Simulation summary

When orthorhombic BaGe5 [No. 74] is calculated with SevenNet-0 (machine-learned potential), the average volume per atom is 24.3 A^3/atom. In experiments on BaGe5 (Imma), the volume is 23.24 Å³/atom (293 K, diffraction).

We ran r²SCAN on orthorhombic iron diantimonide (0 1 0) [No. 58] (thickness t = 12.9 Å) (remark: doubtful) and found that its E_vac − E_F is 4.81 eV.

When orthorhombic NbW3 (0 1 0) [No. 65] (thickness t = 9.0 Å) is calculated with LDA, the density of states N(E) averaged over approximately E_F ± 0.2 eV is 0.787 states/eV per atom.

We ran WC on rhombohedral Zn2AsBr (11-20) [No. 160] (thickness t = 4.0 Å) and found that its ionization potential (IP) is 5.70 eV.